{"compound": "SmSbTe", "space_group": "P4/nmm", "system": "strained +2.25% in shear between [110] and [001]", "method": "PBEsol", "density of states within about 0.2 eV of the Fermi level [states/eV per atom]": 3.118, "spin polarisation near the Fermi level [%]": 84.85, "largest spin moment on one atom [μB]": 5.313, "energy relative to the unstrained cell [meV/atom]": 0.664, "shear stress [GPa]": 0.352}
{"compound": "Lu2Ni3B2C4", "space_group": "Cmmm", "method": "PBE", "lattice constant a [Å]": 7.401, "lattice constant b [Å]": 8.019, "lattice constant c [Å]": 3.516}
{"compound": "AlGa2Sb3", "space_group": "P3m1", "method": "MACE-MPA-0+D3(BJ) (machine-learned potential)", "volume [Å³/atom]": 28.8}
{"compound": "VMoSSeTe2", "space_group": "P3m1", "system": "at 1.5 GPa", "method": "PBE+D3(BJ)", "density of states within about 0.4 eV of the Fermi level [states/eV per atom]": 0.353, "spin polarisation near the Fermi level [%]": -24.01, "largest spin moment on one atom [μB]": 0.668}
{"compound": "SrCsCl3", "space_group": "Cmcm", "system": "+1.5% (100) biaxial strain, out-of-plane dimension fixed", "method": "PBEsol", "mean distance to the nearest neighbour [Å]": 2.993, "shortest distance from Cl to its first shell of neighbours [Å]": 2.870, "longest distance from Cl to its first shell of neighbours [Å]": 2.898}
{"compound": "InSc2", "space_group": "P6_3/mmc", "method": "r2SCAN", "volume [Å³/atom]": 23.1}
{"compound": "InP", "space_group": "P6_3/mmc", "method": "r2SCAN", "density of states within about 0.2 eV of the Fermi level [states/eV per atom]": 0.325, "mean Fermi velocity [10⁵ m/s]": 6.311}
{"compound": "WHfO4", "space_group": "I-4m2", "system": "using the HfTiO4 cell parameters", "method": "RPBE+U", "calculated band gap [eV]": 0.00}
{"compound": "ferruccite (NaBF4)", "method": "PBE+D3(BJ)", "remark": "doubtful: the cell isn't fully relaxed", "calculated smallest direct gap [eV]": 8.217}
{"compound": "AgInTe2", "space_group": "P-4m2", "system": "at 1 GPa", "method": "PBE", "volume [Å³/atom]": 33.9, "expt.": "AgInTe2 (I-42d) at ambient pressure: volume 33.02 Å³/atom (diffraction)"}
{"compound": "ordered AlSe0.5S0.5", "space_group": "P-6m2", "system": "using the Ga2SeS cell parameters", "method": "HSE06@PBE", "calculated smallest direct gap [eV]": 2.922}
{"compound": "TiVO3", "space_group": "R-3", "system": "+2% biaxial strain in the (11-20) plane, other dimensions held", "method": "WC", "net magnetic moment [μB/atom]": 0.00}